Computed values

At the rVV10 level, YNiSi3 [Cmmm] shows a formation energy of -0.6 eV per atom.
In experiments on SrWO4 (I41/a), the refractive index is 1.9267 (scheelite, single crystal, at 435.8 nm, in the basal plane, minimum deviation prism). At the HSE06 hybrid DFT level, scheelite-type SrWO4 (remark: of the electrons alone, at long wavelengths) shows a refractive index of 1.78 and a birefringence of 0.00596.
According to HSE06 hybrid DFT, spinel ZnSc2S4 has a formation energy of -1.8 eV per atom.
Experiment gives CaCl2 (Pnnm) a = 6.24, c = 4.2 Å (on the paper's own axes). At the revPBE+D3 level, orthorhombic CaCl2 [Pnnm] shows a lattice constant a of 6.118 Å, a lattice constant b of 6.454 Å and a lattice constant c of 4.144 Å.
Experiment gives CsCuZrS3 (Cmcm) a band gap of 1.42 eV (diffuse reflectance). According to PBE0, CsCuZrS3 [Cmcm] (based on the r2SCAN crystal structure) has a theoretical least direct gap of 2.21 eV.
At the rev-vdW-DF2 level, Cr2AlC MAX phase [P63/mmc] shows an elastic constant C33 of 356 GPa, an elastic constant C44 of 136 GPa and an elastic constant C66 of 142 GPa.
According to DFT (PBEsol), NaYbP2S6 [P-1] has a volume of 22 Å³ per atom.
Measurements on RbI (Fm-3m) find a zone-centre LO phonon of 106 cm⁻¹ (NaCl structure, hyper-Raman). According to PBE+D3, rock-salt RbI [Fm-3m] has a highest phonon at Γ with LO-TO splitting of 103 cm⁻¹ and a LO phonon at Γ of 103 cm⁻¹.
According to r2SCAN+D3, half-Heusler HfCoSb has a volume of 18 Å³ per atom.
At the r2SCAN meta-GGA level, C15 ZrMo2 shows a cohesive energy of 5.78 eV per atom.
As measured, MnSe2 (Pa-3) has a = 6.43 Å (cubic). At the r2SCAN0 level, pyrite-type MnSe2 shows a lattice constant a of 6.457 Å.
When GeI2 (P-3m1) is measured, a = 4.249 Å (CdI2 type). At the MS2 level, CdI2-type GeI2 shows a lattice constant a of 4.232 Å and a lattice constant c of 7.222 Å.
In the lab, Nb2AlC (P63/mmc) shows a = 3.107, c = 13.888 Å (polycrystal, aluminium-poor samples). According to MS2, 211 MAX phase Nb2AlC has a lattice constant a of 3.101 Å and a lattice constant c of 13.877 Å.
Experimentally, Co2TiAl (Fm-3m) has a saturation moment per atom of 0.177 μB (at 4.2 or 5 K). According to r2SCAN+D3, Heusler Co2TiAl [Fm-3m] (remark: in its own antiferromagnetic order) has a magnetic moment of 0.0 μB per atom.
Experimentally, AsI3 (R-3) has a band gap of 2.54 eV (single crystal, linear extrapolation to 0 K). According to G0W0@PBE, AsI3 [R-3] (geometry from r2SCAN plus rVV10 nonlocal correlation) has a theoretical band gap of 3.0 eV.
At the RPBE level, KVO3 [Pbcm] shows an electronic permittivity of 2.92.